{"formula": "Zr₃AlO", "sg": "Cmcm", "case": "(0 1 0) surface", "xc": "r2SCAN+rVV10", "E_surf [J m⁻²]": 1.83}
{"formula": "orthorhombic MgB₁₂C₂", "xc": "r2SCAN+rVV10", "compression modulus [GPa]": 236}
{"formula": "Ni2V4O9", "sg": "Cc", "xc": "r2SCAN+rVV10", "G [GPa]": 81, "E-modulus [GPa]": 216}
{"formula": "Cs₂Pt₂Cd", "sg": "R3̄m", "xc": "r2SCAN+rVV10", "cell volume per atom [Å^3/atom]": 41.8}
{"formula": "Pd₂Cu₅", "sg": "C2/c", "case": "(3 1 2̄) surface", "xc": "r2SCAN meta-GGA", "work function φ [eV]": 4.77}
{"formula": "zircon-type LuVO4", "sg": "I41/amd", "case": "against: water", "measured": "band gap = 3.8 eV (single crystal)", "xc": "DD-RSH-CAM", "bandgap calculated with the DD-RSH-CAM functional [eV]": 5.99}
{"formula": "LaBO3", "sg": "Pnma", "measured": "volume = 12.52 Å³/atom (diffraction)", "xc": "r2SCAN+rVV10", "cell volume per atom [Å^3/atom]": 12.2}
{"formula": "ordered GaSb₀.₇₅As₀.₂₅", "sg": "P4̄3m", "xc": "r2SCAN+rVV10", "equilibrium crystal shape (ECS) elongation": 1, "degree of flatness of the equilibrium particle shape": 1, "weighted surface energy of the Wulff shape [J m⁻²]": 0.712, "nanoparticle formation energy (size 5 nm) [eV/atom]": -0.088, "Wulff crystal sphericity": 0.94}
{"formula": "CaPd2Sb", "sg": "Pnma", "case": "(101) surface, slab: large", "xc": "r2SCAN meta-GGA", "r²SCAN adsorption energy of NH₃ [eV]": -0.94}
{"formula": "NiGa3(NO2)4(NO3)16", "sg": "P1", "case": "(001) surface", "xc": "r2SCAN+rVV10", "remark": "may be polar", "E_surf [J m⁻²]": 0.22}
{"formula": "Cu₂MgGeSe₄", "sg": "I4̄2m", "case": "(1 0 2) surface", "xc": "HSE06, as a correction to r2SCAN+rVV10", "ionisation energy calculated with HSE06 [eV]": 5.81, "electron affinity χ calculated with HSE06 [eV]": 4.55}
{"formula": "rock-salt scandium monoselenide", "xc": "DFT (PBEsol)", "G [GPa]": 44, "E-modulus [GPa]": 114}
{"formula": "Li2Ag2Zn", "sg": "R-3m", "xc": "r2SCAN+rVV10", "compression modulus [GPa]": 63}
{"formula": "TlY3Te2", "sg": "Immm", "xc": "r2SCAN+rVV10", "compression modulus [GPa]": 62}
{"formula": "AgPt₈Sn₇S₈", "sg": "P1", "xc": "r2SCAN meta-GGA", "G [GPa]": 53, "E-modulus [GPa]": 138}
{"formula": "Bi12GaO20", "sg": "I23", "case": "(301) surface", "xc": "r2SCAN meta-GGA", "E_surf [J m⁻²]": 0.48}
{"formula": "Zr₅GaSn₃", "sg": "P6₃/mcm", "xc": "r2SCAN meta-GGA", "E_form [eV/atom]": -0.72}
{"formula": "BaSrCaMoO₆", "sg": "F4̄3m", "xc": "r2SCAN meta-GGA", "cell volume per atom [Å^3/atom]": 14.4}
{"formula": "Ba₃Yb₄O₉", "sg": "R3", "xc": "r2SCAN meta-GGA", "remark": "the magnetic order is undecided", "net magnetization [μ_B/atom]": 0.25}
{"formula": "TlCu₄Se₃", "sg": "P4/mmm", "case": "(1 0 3) surface", "xc": "DFT (PBEsol)", "E_surf [J m⁻²]": 0.25}
{"formula": "Fe₂Co₃Si", "sg": "P3̄m1", "case": "(011̄2) surface, slab: large", "xc": "r2SCAN meta-GGA", "ΔE_O* (r2SCAN) [eV]": -0.893}
{"formula": "Cu₂SiSe₃", "sg": "Cc", "xc": "r2SCAN meta-GGA", "cell volume per atom [Å^3/atom]": 20.7}
{"formula": "Ca₂Fe₇O₁₁", "sg": "C2/m", "xc": "r2SCAN meta-GGA", "remark": "without LO-TO splitting", "maximum zone-center phonon frequency (no LO-TO splitting) [cm^-1]": 677}
{"formula": "Ag₄Hg₃Sn₂Se₉", "sg": "P1", "xc": "r2SCAN+rVV10", "net magnetization [μ_B/atom]": 0.00}
{"formula": "InSiS3", "sg": "P-31m", "case": "temperature: 300, carriers: electrons, doping: 19", "xc": "phonons at Γ and the response to a field (r2SCAN+rVV10)", "εs (AMSET input)": 11.4, "effective energy of the polar optical phonons [meV]": 32}
{"formula": "Mg4PdGa", "sg": "I422", "case": "(312) surface", "xc": "r2SCAN meta-GGA", "E_surf [J m⁻²]": 0.95}
{"formula": "Mg₃Hf₂In₃", "sg": "P4/mmm", "xc": "r2SCAN meta-GGA", "cell volume per atom [Å^3/atom]": 22.0}
{"formula": "Tl₂HgSiSe₄", "sg": "I4̄2m", "xc": "r2SCAN+rVV10, without spin-orbit coupling, averaged at 300 K, over all directions", "average hole effective mass [m_e]": 0.75}
{"formula": "ordered HgI₁.₅Br₀.₅", "sg": "Cm", "case": "(1 1 2̄) surface", "xc": "r2SCAN+rVV10", "E_surf [J m⁻²]": 0.16}
{"formula": "anti-ThCr2Si2-type Gd₂BiO₂", "xc": "r2SCAN+rVV10", "calculated band gap [eV]": 0.00}
{"formula": "Hf₃Co₂Si₃", "sg": "Cmcm", "xc": "r2SCAN meta-GGA", "equilibrium crystal shape (ECS) elongation": 1.05, "degree of flatness of the equilibrium particle shape": 1.151, "relative area of the most exposed facet family in the Wulff construction [%]": 18, "weighted surface energy of the Wulff shape [J m⁻²]": 2.24, "nanoparticle formation energy (size 5 nm) [eV/atom]": -0.552, "Wulff crystal sphericity": 0.95}
{"formula": "PdGe64", "sg": "R-3m", "case": "interstitial C", "xc": "the study of a defect (r2SCAN, against HSE06's band edges)", "mid-gap defect formation energy in the most favourable chemical-potential limit [eV]": 3.86, "interstitial E_f at EF = Eg/2 (elemental chemical potential) [eV]": 3.86}